We ran B1WC on SiSSe in #46 (-1% biaxial strain in the (010) plane) and found that its calculated band-gap energy is 3.5 eV.
When POFCl2 in P21/c (at 6 GPa) is calculated with HSE06+D3(BJ), the calculated band-gap energy is 7.2 eV.
We ran r2SCAN+D3(BJ)-ATM on RbBrF6 in R-3m (+3% biaxial strain in the (10-10) plane, other dimensions held) and found that its calculated band-gap energy is 4.2 eV.
When TiCrNiAl in #216 (-2.4% uniaxial strain along [001]) is calculated with r2SCAN (remark: doubtful: the gap is so narrow that the bands may be crossed or inverted), the calculated band-gap energy is 0.1 eV.
When hexagonal Al4SiC4 (+1.5% biaxial strain in the (0001) plane, other dimensions held) is calculated with TASK, the calculated band-gap energy is 1.8 eV. As measured, unstrained Al4SiC4 (hexagonal, P63mc) has a band gap of 2.4 eV (single crystal, UV-Vis-NIR transmittance).
We ran optB88-vdW on NbRu3 in Pmm2 and found that its calculated band-gap energy is 0.0 eV. As measured, NbRu3 (phase not stated) has a band gap of 0 eV (a metal, no gap).
We ran HSE06 on Hf2RuTiO8 in #65 (on the lattice of Hf2ZrTiO8) and found that its calculated band-gap energy is 1.9 eV.
When Cu2GaBTe4 in #82 is calculated with HSE06, the calculated band-gap energy is 1.6 eV.
When W3Zn2CdIn6 in #69 is calculated with HSE06, the calculated band-gap energy is 0.0 eV.
We ran HSE06 on Pt2Zn2Si in #164 and found that its calculated band-gap energy is 0.0 eV.
When InTi2C in #160 (on the lattice of MgTi2C) is calculated with HSE06, the calculated band-gap energy is 0.0 eV. Experimentally, unstrained InTi2C (P63/mmc) has a band gap of 0 eV (a metal, no gap).
We ran LDA on Si5C3 in #160 (-1% uniaxial strain along [0001]) and found that its calculated band-gap energy is 0.0 eV.
When Ti2Sn2PtS10 in #164 (on the lattice of Zr2Sn2PtS10) is calculated with HSE06, the calculated band-gap energy is 1.0 eV.
When CrAsS4 in #12 is calculated with HSE06, the calculated band-gap energy is 0.0 eV.
We ran HSE06+D3(BJ) on AgBrCl in #10 and found that its calculated band-gap energy is 0.0 eV.
When Hf4Te3Se in #5 is calculated with SG4, the calculated band-gap energy is 0.0 eV.